Relaxed structures from a DFT study of Rh on C's site in Si2CN4 (Aea2)

They can include metastable forms and reference structures, such as a clean host or a free molecule. Learned potentials proposed many of the starting structures, and made any amorphous part.

A periodic cell (C23N96RhSi48, atomic moments summing to 0.8 μB), relaxed in r2SCAN with forces of up to 0.11 eV/Å left:
168
Lattice="0 -13.9259 0 0 0 -14.5487 10.9346 -6.963 -7.2743" pbc="T T T"
N 10.785 -19.575 -21.614
N 10.238 -16.983 -21.067
Rh 10.394 -7.1 -20.734
Si 7.608 -18.088 -19.372
Si 10.367 -16.759 -19.374
Si 8.825 -9.803 -19.435
N 8.828 -8.043 -19.37
C 8.265 -6.955 -19.207
N 10.626 -15.145 -18.979
N 7.825 -5.853 -19.048
N 6.125 -17.675 -18.621
N 8.869 -17.201 -18.628
N 7.513 -10.578 -18.644
N 10.277 -10.259 -18.643
Si 8.71 -16.757 -16.966
Si 7.693 -11.076 -16.994
Si 4.944 -9.778 -16.973
Si 10.443 -9.828 -16.981
N 8.08 -12.719 -16.861
Si 5.968 -4.125 -16.945
N 8.314 -15.122 -16.756
C 8.197 -13.921 -16.827
N 10.808 -8.187 -16.788
N 5.335 -8.151 -16.721
C 5.453 -6.95 -16.738
N 5.581 -5.752 -16.705
N 7.492 -17.714 -16.208
N 10.227 -17.117 -16.219
N 6.177 -10.742 -16.231
N 8.924 -10.151 -16.219
N 3.434 -10.143 -16.227
N 4.769 -3.15 -16.196
Si 6.02 -11.113 -14.554
Si 7.652 -18.075 -14.534
Si 4.92 -16.74 -14.516
Si 10.386 -16.747 -14.545
Si 0.482 -11.058 -14.546
Si 3.258 -9.817 -14.546
Si 8.757 -9.783 -14.545
Si 2.256 -4.221 -14.544
N 2.858 -5.795 -14.381
N 10.746 -15.117 -14.299
C 5.488 -13.935 -14.299
N 5.684 -12.746 -14.311
N 8.397 -8.153 -14.303
C 2.848 -7 -14.343
C 8.211 -6.963 -14.314
N 8.029 -5.772 -14.271
N 5.304 -15.124 -14.229
N 2.857 -8.203 -14.249
N 0.346 -1.58 -13.952
N 6.139 -17.723 -13.783
N 8.873 -17.107 -13.793
N 2.028 -10.778 -13.806
N 7.529 -10.737 -13.797
N 4.78 -10.17 -13.806
N 10.267 -10.147 -13.79
N 0.692 -4.118 -13.803
N 3.401 -3.175 -13.776
Si 8.718 -16.748 -12.116
Si 2.183 -11.129 -12.131
Si 7.679 -11.104 -12.119
Si 4.928 -9.798 -12.131
Si 10.416 -9.782 -12.113
Si 0.59 -4.264 -12.09
Si 5.993 -4.158 -12.106
Si 3.27 -2.811 -12.103
N 8.333 -15.125 -11.856
C 8.192 -13.928 -11.887
N 8.051 -12.731 -11.861
N 5.298 -8.17 -11.883
C 5.46 -6.975 -11.889
N 2.965 -15.115 -11.769
C 2.75 -13.933 -11.848
N 2.554 -12.744 -11.847
N 10.782 -8.156 -11.849
N 5.623 -5.783 -11.834
C 0.014 -7.024 -11.713
N 0.334 -5.866 -11.633
N 7.512 -17.729 -11.363
N 10.235 -17.101 -11.371
N 0.672 -10.754 -11.377
N 6.157 -10.749 -11.379
N 3.41 -10.157 -11.384
N 8.901 -10.144 -11.363
N 2.074 -3.794 -11.352
N 4.788 -3.183 -11.358
Si 7.659 -18.101 -9.687
Si 4.954 -16.737 -9.688
Si 10.376 -16.744 -9.693
Si 0.516 -11.119 -9.7
Si 5.996 -11.107 -9.705
Si 3.253 -9.788 -9.71
Si 8.755 -9.802 -9.678
Si 2.242 -4.149 -9.677
C 5.478 -13.923 -9.458
C 10.918 -13.932 -9.47
N 2.866 -8.163 -9.451
C 2.765 -6.961 -9.453
C 0.015 -0.026 -9.506
N 5.358 -15.121 -9.418
N 10.672 -15.109 -9.421
N 0.144 -12.753 -9.447
N 5.599 -12.724 -9.433
N 8.405 -8.18 -9.387
C 8.209 -6.991 -9.439
N 2.669 -5.76 -9.391
N 7.996 -5.806 -9.437
N 2.032 -10.751 -8.952
N 7.515 -10.765 -8.954
N 4.775 -10.131 -8.959
N 6.151 -17.722 -8.928
N 8.876 -17.142 -8.932
N 10.268 -10.197 -8.942
N 0.72 -3.808 -8.931
N 3.438 -3.153 -8.934
Si 8.698 -16.757 -7.264
Si 2.192 -11.097 -7.273
Si 7.667 -11.137 -7.284
Si 10.489 -9.957 -7.253
Si 4.933 -9.778 -7.284
Si 0.558 -4.152 -7.254
Si 5.982 -4.149 -7.256
Si 3.278 -2.797 -7.261
C 8.099 -13.967 -7.05
N 8.163 -15.171 -7.026
N 2.888 -15.106 -6.985
C 2.727 -13.912 -7.023
N 8.016 -12.765 -7.013
N 2.565 -12.719 -7
N 5.311 -8.155 -7
C 0.003 -6.965 -7.029
C 5.431 -6.956 -7.027
N 0.194 -5.775 -6.975
N 5.549 -5.757 -6.984
N 7.517 -17.784 -6.504
N 0.678 -10.739 -6.521
N 6.161 -10.736 -6.534
N 8.925 -10.22 -6.539
N 3.417 -10.13 -6.531
N 2.072 -3.782 -6.513
N 4.795 -3.14 -6.506
Si 6.021 -11.053 -4.852
Si 3.257 -9.773 -4.853
Si 4.926 -16.69 -4.83
Si 0.523 -11.102 -4.843
Si 2.228 -4.13 -4.836
N 5.289 -15.06 -4.569
C 0.004 -13.924 -4.605
C 5.517 -13.876 -4.587
N 0.16 -12.729 -4.582
N 2.881 -8.147 -4.592
C 2.754 -6.947 -4.606
N 2.631 -5.749 -4.559
N 5.758 -12.694 -4.547
N 2.041 -10.738 -4.101
N 4.775 -10.128 -4.104
N 0.705 -3.787 -4.102
N 3.417 -3.134 -4.081
Si 2.191 -11.089 -2.42
Si 0.564 -4.163 -2.432
Si 3.254 -2.791 -2.398
C 2.701 -13.908 -2.163
N 0.223 -5.789 -2.183
N 2.88 -15.098 -2.134
N 2.533 -12.715 -2.141
N 0.696 -10.685 -1.671
N 2.059 -3.792 -1.658

A periodic cell (C11N48RhSi24, atomic moments summing to 0.8 μB), relaxed in r2SCAN with forces of up to 0.17 eV/Å left:
84
Lattice="10.9346 0 0 5.4673 -6.963 -7.2743 5.4673 6.963 -7.2743" pbc="T T T"
C 16.392 -0.011 -14.326
N 13.787 -1.208 -11.887
C 13.652 -0.013 -11.912
C 19.125 -0.026 -11.866
N 13.532 1.188 -11.868
N 19.02 1.175 -11.898
N 19.209 -1.23 -11.759
Si 13.155 -4.153 -9.7
Si 7.601 -4.115 -9.693
Si 10.406 -2.851 -9.708
Si 15.817 -2.706 -9.741
Si 11.476 2.787 -9.698
Si 16.958 2.853 -9.702
Si 14.203 4.14 -9.697
Si 8.768 4.157 -9.709
N 15.937 -1.038 -9.56
C 16.356 0.086 -9.492
N 10.657 -1.207 -9.404
C 10.901 -0.026 -9.443
N 11.133 1.158 -9.415
N 16.764 1.214 -9.37
N 11.644 -3.777 -8.95
N 17.131 -3.475 -8.955
N 14.352 -3.163 -8.951
N 12.985 3.171 -8.951
N 10.259 3.771 -8.952
N 8.923 -3.321 -8.947
N 7.51 3.295 -8.936
N 15.711 3.758 -8.945
N 16.114 -5.469 -7.558
Si 11.476 -4.155 -7.281
Si 5.933 -3.957 -7.31
Si 8.731 -2.866 -7.288
Si 14.163 -2.774 -7.28
Si 7.686 2.779 -7.291
Si 13.152 2.839 -7.269
Si 10.401 4.129 -7.272
C 8.258 -0.033 -7.165
N 8.198 1.172 -7.179
Si 15.927 4.087 -7.249
N 8.327 -1.237 -7.111
N 13.647 -1.18 -7.062
C 13.616 0.025 -7.054
N 11.094 -5.781 -7.033
N 13.574 1.228 -6.981
N 10.742 5.761 -7.016
N 5.701 5.575 -6.847
N 7.477 -3.788 -6.534
N 12.988 -3.791 -6.526
N 10.244 -3.2 -6.527
N 15.7 -2.985 -6.506
N 6.144 2.974 -6.535
N 11.628 3.176 -6.525
N 8.884 3.758 -6.53
N 14.369 3.817 -6.53
Si 7.655 -4.163 -4.862
Si 13.146 -4.163 -4.858
Si 10.392 -2.833 -4.854
Si 11.458 2.808 -4.854
Si 8.719 4.139 -4.866
Si 4.942 -2.792 -4.816
Si 6.005 2.772 -4.835
Si 14.204 4.141 -4.849
N 10.77 -1.204 -4.59
C 10.894 -0.005 -4.629
N 11.018 1.195 -4.609
C 5.487 -0.015 -4.466
N 5.374 -1.215 -4.416
N 5.592 1.183 -4.428
N 6.136 -3.828 -4.108
N 11.626 -3.796 -4.112
N 3.416 -3.177 -4.1
N 8.874 -3.182 -4.107
N 13.002 3.103 -4.111
N 7.526 3.152 -4.107
N 4.794 3.786 -4.115
N 10.251 3.81 -4.122
N 3.061 -1.095 -2.277
C 2.632 0.021 -2.2
C 8.205 -0.008 -2.186
N 8.015 1.18 -2.178
N 8.373 -1.202 -2.146
N 2.094 1.121 -2.013
Rh 0.627 0.022 -0.544

A periodic cell (C11N48RhSi24, charge -4, atomic moments summing to 0.8 μB), relaxed in r2SCAN with forces of up to 0.15 eV/Å left:
84
Lattice="10.9346 0 0 5.4673 -6.963 -7.2743 5.4673 6.963 -7.2743" pbc="T T T"
C 16.435 -0.079 -14.317
Rh 12.336 -0.056 -14.249
C 13.568 0.034 -12.541
N 13.858 -1.132 -12.015
N 13.816 1.192 -11.96
C 19.143 0.008 -11.869
N 19.214 -1.199 -11.824
N 19.057 1.214 -11.832
Si 14.149 4.046 -9.791
Si 13.114 -4.189 -9.744
Si 15.835 -2.869 -9.718
Si 10.41 -2.833 -9.74
Si 11.421 2.823 -9.746
Si 16.884 2.783 -9.706
Si 7.682 -4.236 -9.635
N 10.947 -1.235 -9.567
C 10.995 -0.028 -9.553
Si 8.659 4.302 -9.615
C 16.385 -0.05 -9.474
N 11.045 1.174 -9.468
N 16.156 -1.234 -9.415
N 16.652 1.122 -9.445
N 11.6 -3.841 -8.968
N 14.322 -3.24 -8.957
N 8.886 -3.094 -8.993
N 7.462 3.177 -8.976
N 12.918 3.156 -8.953
N 15.619 3.663 -8.971
N 10.203 3.755 -8.961
N 17.058 -3.79 -8.94
Si 11.461 -4.206 -7.284
Si 14.141 -2.827 -7.295
Si 8.84 -2.622 -7.33
N 9.015 -0.916 -7.277
Si 7.595 2.844 -7.297
Si 13.118 2.821 -7.284
Si 10.371 4.079 -7.288
Si 15.849 4.28 -7.325
Si 6.085 -3.906 -7.21
C 8.426 0.133 -7.164
N 16.221 5.86 -7.248
N 13.59 -1.224 -7.137
C 13.574 -0.017 -7.113
N 11.163 -5.851 -7.043
N 7.852 1.183 -7.009
N 13.547 1.187 -7.037
N 10.84 5.686 -6.986
N 6.091 3.184 -6.554
N 12.972 -3.83 -6.517
N 7.487 -3.15 -6.525
N 10.261 -3.236 -6.55
N 15.648 -3.027 -6.527
N 11.59 3.101 -6.521
N 8.883 3.69 -6.538
N 14.31 3.795 -6.535
N 6.302 -5.288 -6.3
Si 7.486 -4.358 -5.143
Si 5.979 2.857 -4.892
Si 14.152 4.128 -4.859
Si 8.687 4.237 -4.893
Si 13.126 -4.127 -4.816
Si 10.305 -2.92 -4.848
Si 4.876 -2.775 -4.819
Si 11.443 2.764 -4.83
N 10.771 -1.275 -4.617
C 10.92 -0.079 -4.622
C 5.428 0.046 -4.58
N 11.063 1.124 -4.593
N 5.631 1.234 -4.568
N 5.239 -1.141 -4.54
N 8.794 -3.234 -4.167
N 11.576 -3.854 -4.117
N 6.102 -3.739 -4.107
N 3.334 -3.067 -4.068
N 12.958 3.137 -4.076
N 7.48 3.218 -4.117
N 10.205 3.738 -4.116
N 4.744 3.781 -4.129
C 8.167 -0.065 -2.271
N 8.017 1.138 -2.267
N 8.296 -1.259 -2.236
N 2.661 1.163 -2.099
N 2.913 -1.144 -1.797
C 2.508 0.048 -1.422

A periodic cell (C11N48RhSi24, charge +1), relaxed in HSE06 with forces of up to 0.22 eV/Å left:
84
Lattice="10.9346 0 0 5.4673 -6.963 -7.2743 5.4673 6.963 -7.2743" pbc="T T T"
C 16.355 0.028 -14.314
Rh 10.477 -0.127 -13.593
N 19.828 -1.009 -12.322
C 19.233 0.049 -12.049
C 13.668 0.026 -11.876
N 13.499 1.215 -11.871
N 13.822 -1.164 -11.833
N 18.772 1.115 -11.829
Si 13.156 -4.176 -9.695
Si 7.7 -4.087 -9.719
Si 10.445 -2.815 -9.714
Si 15.865 -2.838 -9.699
Si 11.416 2.846 -9.726
Si 16.953 2.769 -9.738
Si 14.185 4.123 -9.693
Si 8.693 4.172 -9.708
N 10.802 -1.175 -9.517
C 10.917 0.019 -9.53
C 16.462 -0.049 -9.497
N 16.709 1.12 -9.534
N 11.018 1.215 -9.514
N 16.237 -1.221 -9.413
N 8.926 -3.152 -8.954
N 12.927 3.191 -8.97
N 15.666 3.595 -8.968
N 10.209 3.818 -8.956
N 11.647 -3.781 -8.946
N 17.106 -3.792 -8.944
N 14.368 -3.213 -8.94
N 7.488 3.202 -8.945
Si 11.458 -4.14 -7.274
Si 6.004 -3.965 -7.25
Si 8.765 -2.792 -7.28
Si 14.163 -2.804 -7.286
Si 7.734 2.766 -7.294
Si 13.064 2.777 -7.311
Si 15.878 3.766 -7.302
Si 10.375 4.18 -7.281
C 8.324 0.005 -7.09
C 13.511 -0.046 -7.098
N 13.394 1.144 -7.114
N 8.342 1.202 -7.139
N 11.003 -5.742 -7.008
N 8.321 -1.191 -6.997
N 13.602 -1.239 -7.037
N 5.501 5.385 -6.97
N 10.775 5.798 -7.01
N 5.328 -5.453 -6.6
N 13.006 -3.858 -6.535
N 7.538 -3.76 -6.532
N 10.277 -3.122 -6.526
N 15.715 -2.976 -6.542
N 6.179 2.878 -6.524
N 11.597 3.21 -6.531
N 14.363 3.621 -6.534
N 8.856 3.832 -6.527
Si 13.089 -4.134 -4.856
Si 14.289 4.159 -4.911
Si 7.668 -4.115 -4.849
Si 4.9 -2.785 -4.833
Si 10.391 -2.744 -4.849
Si 6.043 2.731 -4.807
Si 11.49 2.886 -4.849
Si 8.725 4.171 -4.845
N 10.732 -1.106 -4.585
C 11.002 0.064 -4.591
N 11.287 1.231 -4.546
N 5.156 -1.175 -4.438
C 5.437 -0.014 -4.443
N 5.707 1.149 -4.37
N 6.147 -3.737 -4.121
N 11.604 -3.737 -4.111
N 3.406 -3.251 -4.097
N 8.878 -3.133 -4.106
N 7.54 3.172 -4.094
N 12.975 3.416 -4.089
N 4.818 3.751 -4.118
N 10.237 3.79 -4.101
C 2.722 0.038 -2.302
N 2.625 1.235 -2.332
N 2.819 -1.158 -2.242
N 8.059 1.155 -2.173
N 8.484 -1.204 -2.058
C 8.263 -0.026 -2.149

A periodic cell (C11N48RhSi24, net moment 1 μB), relaxed in HSE06 with forces of up to 0.42 eV/Å left:
84
Lattice="10.9346 0 0 5.4673 -6.963 -7.2743 5.4673 6.963 -7.2743" pbc="T T T"
C 16.365 0.016 -14.335
Rh 10.444 -0.114 -13.413
N 19.727 -1.085 -12.164
C 19.185 0.005 -11.987
C 13.687 0.046 -11.884
N 13.529 1.235 -11.879
N 13.859 -1.14 -11.825
N 18.757 1.102 -11.819
Si 13.161 -4.152 -9.705
Si 7.681 -4.1 -9.713
Si 10.438 -2.837 -9.726
Si 15.867 -2.807 -9.708
Si 11.435 2.835 -9.727
Si 16.928 2.816 -9.717
Si 14.187 4.145 -9.692
Si 8.699 4.156 -9.713
C 10.928 0.002 -9.555
N 10.802 -1.192 -9.549
C 16.411 -0.001 -9.488
N 11.043 1.197 -9.528
N 16.623 1.176 -9.499
N 16.209 -1.18 -9.432
N 17.109 -3.739 -8.955
N 8.921 -3.164 -8.961
N 12.948 3.179 -8.967
N 15.688 3.716 -8.952
N 10.217 3.799 -8.96
N 11.649 -3.781 -8.947
N 14.367 -3.183 -8.946
N 7.488 3.198 -8.947
Si 11.462 -4.145 -7.277
Si 5.988 -4.034 -7.265
Si 8.76 -2.793 -7.289
Si 14.172 -2.81 -7.279
Si 7.707 2.783 -7.287
Si 13.089 2.787 -7.3
Si 15.91 3.941 -7.267
Si 10.377 4.166 -7.285
C 8.337 0.021 -7.103
C 13.522 -0.044 -7.086
N 13.401 1.146 -7.092
N 8.322 1.219 -7.13
N 11.008 -5.753 -7.032
N 8.374 -1.174 -7.033
N 13.616 -1.238 -7.033
N 10.79 5.786 -7.034
N 5.465 -5.564 -6.819
N 5.71 5.391 -6.774
N 13 -3.857 -6.533
N 7.525 -3.728 -6.539
N 10.271 -3.139 -6.529
N 15.717 -3.003 -6.548
N 6.149 2.867 -6.542
N 11.598 3.198 -6.534
N 14.363 3.663 -6.545
N 8.857 3.835 -6.53
Si 13.092 -4.161 -4.854
Si 7.665 -4.107 -4.867
Si 10.393 -2.764 -4.852
Si 11.469 2.874 -4.851
Si 14.267 4.118 -4.903
Si 8.717 4.194 -4.853
Si 4.899 -2.801 -4.849
Si 6.043 2.72 -4.831
N 10.745 -1.128 -4.597
C 10.974 0.049 -4.602
N 11.213 1.226 -4.56
N 5.121 -1.179 -4.467
C 5.461 -0.032 -4.465
N 5.796 1.114 -4.389
N 6.149 -3.737 -4.118
N 11.606 -3.747 -4.108
N 3.41 -3.268 -4.099
N 8.877 -3.13 -4.106
N 7.528 3.199 -4.101
N 12.968 3.336 -4.099
N 4.795 3.688 -4.112
N 10.233 3.81 -4.111
N 2.844 -1.169 -2.264
C 2.716 0.025 -2.287
N 2.597 1.221 -2.287
C 8.233 -0.003 -2.168
N 8.069 1.184 -2.186
N 8.392 -1.191 -2.101

A periodic cell (C11N48RhSi24, charge -1, net moment 2 μB), relaxed in HSE06 with forces of up to 0.17 eV/Å left:
84
Lattice="10.9346 0 0 5.4673 -6.963 -7.2743 5.4673 6.963 -7.2743" pbc="T T T"
C 16.375 0.009 -14.347
Rh 10.182 0.012 -13.287
C 19.433 0.101 -12.219
N 19.738 -1.134 -12.054
C 13.683 0.05 -11.889
N 13.5 1.235 -11.881
N 13.884 -1.131 -11.831
N 18.673 1.019 -11.811
Si 7.678 -4.125 -9.698
Si 13.172 -4.134 -9.695
Si 10.433 -2.85 -9.719
Si 15.887 -2.809 -9.691
Si 11.437 2.829 -9.723
Si 16.912 2.811 -9.698
Si 8.694 4.125 -9.721
Si 14.189 4.151 -9.683
C 10.934 -0.01 -9.555
N 10.806 -1.203 -9.53
N 16.275 -1.185 -9.461
C 16.407 0.005 -9.467
N 11.065 1.184 -9.535
N 16.524 1.195 -9.404
N 12.945 3.185 -8.958
N 10.21 3.776 -8.952
N 11.658 -3.779 -8.939
N 17.109 -3.76 -8.933
N 8.924 -3.189 -8.945
N 14.376 -3.165 -8.935
N 7.487 3.178 -8.942
N 15.686 3.749 -8.941
Si 11.479 -4.15 -7.27
Si 8.771 -2.796 -7.279
Si 14.173 -2.814 -7.258
Si 7.689 2.807 -7.275
Si 13.09 2.786 -7.289
Si 10.382 4.158 -7.282
Si 5.981 -4.039 -7.234
Si 15.877 4.027 -7.243
N 11.002 -5.76 -7.065
N 8.416 -1.162 -7.052
C 13.498 -0.053 -7.082
C 8.328 0.032 -7.085
N 13.378 1.136 -7.1
N 8.263 1.228 -7.069
N 13.589 -1.246 -7.019
N 10.802 5.778 -7.043
N 5.5 5.554 -6.856
N 5.404 -5.524 -6.759
N 13.008 -3.869 -6.524
N 7.529 -3.704 -6.522
N 10.279 -3.155 -6.516
N 15.73 -2.947 -6.539
N 6.15 2.972 -6.53
N 11.592 3.186 -6.524
N 14.347 3.644 -6.52
N 8.862 3.841 -6.524
Si 7.662 -4.096 -4.858
Si 14.261 4.139 -4.877
Si 13.103 -4.278 -4.842
Si 4.881 -2.792 -4.834
Si 10.413 -2.793 -4.835
Si 6.049 2.738 -4.834
Si 11.474 2.858 -4.839
Si 8.732 4.196 -4.845
N 10.764 -1.152 -4.59
C 10.966 0.03 -4.599
N 11.172 1.213 -4.563
C 5.47 -0.034 -4.478
N 5.867 1.096 -4.476
N 5.076 -1.164 -4.413
N 11.612 -3.775 -4.093
N 6.154 -3.712 -4.107
N 3.405 -3.304 -4.098
N 8.887 -3.143 -4.095
N 7.531 3.22 -4.091
N 12.97 3.288 -4.084
N 4.789 3.643 -4.087
N 10.239 3.798 -4.095
N 2.839 -1.198 -2.252
C 2.706 -0.004 -2.263
N 2.587 1.192 -2.253
C 8.227 0.009 -2.183
N 8.096 1.201 -2.196
N 8.347 -1.184 -2.135

A periodic cell (C11N48RhSi24, charge -2, net moment 1 μB), relaxed in HSE06 with forces of up to 0.17 eV/Å left:
84
Lattice="10.9346 0 0 5.4673 -6.963 -7.2743 5.4673 6.963 -7.2743" pbc="T T T"
C 16.377 0.005 -14.356
Rh 10.113 -0.008 -13.389
C 19.491 0.133 -12.22
N 19.583 -1.15 -12.053
C 13.691 0.052 -11.886
N 13.486 1.232 -11.867
N 13.932 -1.121 -11.833
N 18.709 1.043 -11.768
Si 7.673 -4.121 -9.708
Si 13.173 -4.116 -9.701
Si 10.424 -2.851 -9.732
Si 15.891 -2.787 -9.698
Si 11.451 2.83 -9.721
Si 16.909 2.841 -9.688
Si 8.701 4.127 -9.717
Si 14.207 4.164 -9.67
C 10.932 -0.007 -9.563
N 10.781 -1.197 -9.54
N 16.255 -1.155 -9.473
C 16.379 0.036 -9.477
N 11.094 1.184 -9.523
N 16.474 1.228 -9.409
N 12.96 3.191 -8.957
N 10.219 3.773 -8.95
N 11.662 -3.761 -8.938
N 17.119 -3.719 -8.942
N 8.926 -3.204 -8.944
N 14.379 -3.151 -8.938
N 7.5 3.168 -8.944
N 15.712 3.81 -8.922
Si 5.947 -4.081 -7.25
Si 11.487 -4.147 -7.27
Si 8.753 -2.828 -7.278
Si 14.18 -2.819 -7.253
Si 7.696 2.77 -7.281
Si 13.11 2.794 -7.286
Si 10.383 4.15 -7.279
Si 15.931 4.064 -7.187
N 11.019 -5.765 -7.089
C 13.496 -0.054 -7.087
C 8.352 0.004 -7.103
N 13.36 1.133 -7.107
N 8.338 1.203 -7.116
N 8.39 -1.192 -7.042
N 13.595 -1.246 -7.022
N 10.78 5.777 -7.046
N 5.288 -5.547 -6.923
N 6.153 2.86 -6.558
N 13.006 -3.858 -6.516
N 7.511 -3.743 -6.526
N 10.267 -3.175 -6.514
N 15.736 -2.944 -6.535
N 11.602 3.19 -6.527
N 14.369 3.629 -6.527
N 8.864 3.818 -6.526
N 5.603 5.431 -6.517
Si 7.656 -4.101 -4.856
Si 8.733 4.201 -4.855
Si 14.257 4.173 -4.895
Si 13.12 -4.284 -4.827
Si 4.887 -2.78 -4.834
Si 10.413 -2.801 -4.836
Si 6.046 2.752 -4.849
Si 11.48 2.862 -4.841
N 10.753 -1.151 -4.619
C 10.946 0.033 -4.618
N 11.136 1.217 -4.578
C 5.493 -0.02 -4.458
N 5.095 -1.151 -4.416
N 5.894 1.108 -4.429
N 11.62 -3.757 -4.085
N 6.156 -3.702 -4.101
N 3.407 -3.265 -4.098
N 8.891 -3.15 -4.088
N 7.528 3.242 -4.094
N 12.981 3.253 -4.098
N 4.775 3.628 -4.085
N 10.242 3.804 -4.099
N 2.85 -1.196 -2.225
N 8.32 -1.17 -2.171
C 2.695 -0.005 -2.237
C 8.222 0.025 -2.2
N 2.552 1.188 -2.224
N 8.1 1.218 -2.208

A periodic cell (C11N48RhSi24, charge -3, net moment 2 μB), relaxed in HSE06 with forces of up to 0.16 eV/Å left:
84
Lattice="10.9346 0 0 5.4673 -6.963 -7.2743 5.4673 6.963 -7.2743" pbc="T T T"
C 16.372 0.061 -14.338
Rh 11.588 -0.291 -13.265
C 13.213 0.14 -12.282
N 13.402 -1.137 -12.014
N 13.796 1.211 -11.835
N 18.81 1.19 -11.805
C 19.081 0.011 -11.742
N 19.288 -1.156 -11.598
N 15.701 -2.975 -11.405
Si 7.705 -4.02 -9.802
Si 11.455 2.808 -9.754
Si 13.188 -4.146 -9.709
Si 10.45 -2.835 -9.732
Si 15.895 -2.739 -9.705
Si 16.945 2.91 -9.695
Si 14.179 4.129 -9.667
Si 8.76 4.214 -9.74
C 10.903 0.005 -9.559
N 10.931 1.207 -9.559
N 10.852 -1.192 -9.492
N 16.166 -1.09 -9.367
C 16.395 0.085 -9.444
N 16.635 1.26 -9.446
N 17.142 -3.694 -8.984
N 12.965 3.097 -8.965
N 7.53 3.28 -8.967
N 10.268 3.827 -8.98
N 11.681 -3.76 -8.935
N 8.948 -3.151 -8.95
N 14.398 -3.186 -8.949
N 15.708 3.818 -8.914
Si 6.068 -4.215 -7.299
Si 11.483 -4.099 -7.263
Si 14.257 -2.874 -7.266
Si 8.765 -2.777 -7.286
N 12.882 0.906 -7.257
Si 13.011 2.612 -7.296
Si 7.729 2.862 -7.304
Si 10.397 4.195 -7.297
N 8.29 1.26 -7.179
Si 15.75 3.913 -7.169
N 8.401 -1.131 -7.062
C 13.398 -0.168 -7.125
C 8.339 0.063 -7.14
N 10.797 5.831 -7.066
N 5.719 -5.799 -7.003
N 11.016 -5.708 -7.031
N 13.882 -1.252 -6.948
N 15.771 -3.188 -6.552
N 6.21 3.018 -6.55
N 13.011 -3.817 -6.518
N 7.566 -3.709 -6.528
N 10.299 -3.08 -6.519
N 14.354 3.149 -6.482
N 11.583 3.228 -6.543
N 8.889 3.874 -6.544
N 15.519 5.265 -6.239
Si 14.466 4.338 -5.102
Si 7.764 -4.194 -4.87
Si 4.986 -2.861 -4.887
Si 8.652 4.334 -4.867
Si 13.137 -4.144 -4.831
Si 10.408 -2.694 -4.834
Si 6.076 2.772 -4.844
Si 11.492 3 -4.834
N 5.3 -1.22 -4.605
N 10.746 -1.039 -4.616
C 5.562 -0.051 -4.605
C 10.904 0.158 -4.599
N 5.835 1.112 -4.548
N 11.055 1.346 -4.541
N 13.011 3.357 -4.162
N 6.216 -3.781 -4.129
N 11.648 -3.641 -4.086
N 3.466 -3.205 -4.119
N 8.908 -3.098 -4.086
N 7.589 3.163 -4.106
N 4.824 3.653 -4.07
N 2.953 -1.105 -2.283
C 2.774 0.089 -2.314
N 2.613 1.272 -2.325
N 8.251 -1.217 -2.113
C 8.173 -0.019 -2.146
N 8.062 1.176 -2.148

A periodic cell (C11N48RhSi24, charge -4, net moment 1 μB), relaxed in HSE06:
84
Lattice="10.9346 0 0 5.4673 -6.963 -7.2743 5.4673 6.963 -7.2743" pbc="T T T"
C 16.387 -0.004 -14.392
Rh 10.505 -0.006 -12.548
C 19.582 0.112 -12.011
N 19.639 -1.173 -11.92
N 18.691 1.014 -11.859
N 13.99 -1.167 -11.75
C 13.833 0.028 -11.748
N 13.758 1.221 -11.674
C 10.848 0.058 -10.398
Si 10.431 -2.7 -9.81
N 10.836 -1.119 -9.813
Si 11.397 2.76 -9.766
Si 14.122 4.087 -9.759
Si 7.696 -4.123 -9.658
Si 13.109 -4.142 -9.711
N 11.029 1.163 -9.724
Si 16.85 2.813 -9.668
Si 8.687 4.108 -9.714
Si 15.898 -2.902 -9.64
N 16.324 -1.257 -9.415
C 16.429 -0.054 -9.425
N 16.534 1.142 -9.366
N 11.62 -3.717 -8.964
N 8.914 -3.106 -8.975
N 17.075 -3.927 -8.877
N 14.354 -3.218 -8.944
N 7.444 3.208 -8.942
N 12.905 3.156 -8.946
N 10.181 3.745 -8.932
N 15.638 3.794 -8.946
Si 11.448 -4.13 -7.309
Si 14.152 -2.864 -7.268
Si 8.814 -2.697 -7.308
Si 13.089 2.789 -7.29
Si 7.627 2.9 -7.262
Si 10.385 4.131 -7.279
N 10.999 -5.772 -7.156
Si 15.825 4.307 -7.244
Si 6.06 -4.168 -7.103
N 13.656 -1.253 -7.075
N 8.669 -1.016 -7.133
C 13.526 -0.06 -7.087
C 8.384 0.141 -7.098
N 10.83 5.762 -7.058
N 13.399 1.129 -7.036
N 8.116 1.305 -7
N 5.236 5.868 -6.912
N 7.55 -3.484 -6.552
N 12.963 -3.874 -6.525
N 10.279 -3.164 -6.522
N 15.672 -3.121 -6.546
N 11.574 3.148 -6.501
N 6.106 3.15 -6.548
N 14.308 3.691 -6.526
N 8.859 3.872 -6.506
N 6.197 -5.419 -5.979
Si 7.41 -4.358 -5.032
Si 6.002 2.77 -4.89
Si 14.225 4.141 -4.873
Si 13.083 -4.303 -4.831
Si 10.322 -2.892 -4.816
Si 4.857 -2.817 -4.85
Si 11.469 2.791 -4.821
Si 8.74 4.171 -4.812
C 5.416 -0.02 -4.668
N 5.89 1.083 -4.657
N 10.746 -1.229 -4.575
N 4.938 -1.118 -4.639
C 10.952 -0.051 -4.597
N 11.169 1.136 -4.574
N 11.575 -3.834 -4.079
N 6.171 -3.534 -4.053
N 3.361 -3.272 -4.099
N 8.816 -3.232 -4.134
N 7.497 3.209 -4.11
N 12.942 3.241 -4.056
N 4.72 3.543 -4.1
N 10.231 3.708 -4.052
N 8.247 -1.208 -2.256
N 2.88 -1.193 -2.235
C 2.768 0.002 -2.234
C 8.131 -0.02 -2.241
N 2.687 1.201 -2.214
N 7.995 1.181 -2.196
